DFT results

Within DFT-PBE, Ta3Nb3V2N8 [P3m1] (-3% uniaxial strain along [11-20], other dimensions held) is found to have an average DOS within approximately ±0.4 eV of the Fermi level of 0.118 states/eV per atom.

Nb8Al2C3N3 [P-3m1] was studied in DFT-PBE, where its average DOS within approximately ±0.4 eV of the Fermi level equals 0.413 states/eV per atom.

L10 CoPt (antiferromagnetic order between adjacent (100) planes) was studied in DFT-PBEsol, where its average DOS within approximately ±0.4 eV of the Fermi level equals 1.545 states/eV per atom, its largest on-site spin moment equals 1.657 Bohr magnetons and its relative energy (reference: run with ferromagnetic initial moments) equals 101.8 meV per Co atom. When CoPt (P4/mmm) is measured, the ordered moment is 1.7 μB (for Co, on a powder).

Within revPBE, TiTaNbN3 [C2/c, No. 15] is found to have an average DOS within approximately ±0.4 eV of the Fermi level of 0.374 states/eV per atom.